VFeNiSi in I-4m2, tetragonal, at 16 gigapascals | DFT (PBEsol) | net magnetic moment μ 0.00 Bohr magnetons per atom
Ba<sub>2</sub>LaIrO<sub>6</sub> in R-3, rhombohedral, +2.4% (0001) biaxial strain | PW91 | net magnetic moment μ 0.20 Bohr magnetons per atom
KCoZr2F11 in C2/m | PBE+U | net magnetic moment μ 0.20 Bohr magnetons per atom
MnGe<sub>4</sub>Se<sub>2</sub>Te<sub>3</sub> in I4mm, tetragonal, uniaxially strained by +2% along [001], zero transverse strain | DFT (PBE) (remark: doubtful) | net magnetic moment μ 0.49 Bohr magnetons per atom
Fe<sub>3</sub>Pt<sub>2</sub>Pd<sub>3</sub> in P-4m2, tetragonal | DFT (PBE) | net magnetic moment μ 1.34 Bohr magnetons per atom
La<sub>2</sub>Ni<sub>4</sub>GeP<sub>3</sub> in P4mm, tetragonal | DFT (PBE) | net magnetic moment μ 0.00 Bohr magnetons per atom
FeB (iron monoboride) in Pnma, orthorhombic, uniaxial [010] strain of +1.2% | WC | net magnetic moment μ 0.55 Bohr magnetons per atom; vs observed: unstrained FeB (beta-FeB type, Pnma): saturation moment per atom = 0.55 μB (4 K, magnetometry)
FeO (iron monoxide) in C2/m, monoclinic | DFT (PBE) | net magnetic moment μ 1.71 Bohr magnetons per atom
Fe<sub>7</sub>CoPtNi<sub>5</sub> in P4mm, tetragonal | WC | net magnetic moment μ 1.65 Bohr magnetons per atom
CsGaRe<sub>2</sub>O<sub>6</sub> in P4/mmm, tetragonal, -1% (001) biaxial strain | DFT (PBEsol) (remark: doubtful) | net magnetic moment μ 0.04 Bohr magnetons per atom
VSiC<sub>2</sub> in P3m1, trigonal | DFT (PBEsol) | net magnetic moment μ 0.06 Bohr magnetons per atom
W<sub>5</sub>Ni<sub>4</sub>Sb<sub>4</sub> in I4/m, tetragonal | DFT (PBE) | net magnetic moment μ 0.00 Bohr magnetons per atom
β-manganese(II) pyrovanadate, +3% biaxial (100) strain at constant perpendicular cell length | PBE+U | net magnetic moment μ 0.91 Bohr magnetons per atom
Nb<sub>2</sub>TiVSe<sub>8</sub> in C2/m, monoclinic, +1.5% biaxial (001) strain at constant perpendicular cell length | DFT (r2SCAN) | net magnetic moment μ 0.22 Bohr magnetons per atom
Fe4Ti4Si7 in I4/mmm | DFT (PBE) | net magnetic moment μ 0.12 Bohr magnetons per atom
TaNbMn2Ru4 in R-3m, -3% biaxial strain in the (0001) plane, other dimensions held | DFT (PBE) | net magnetic moment μ 1.00 Bohr magnetons per atom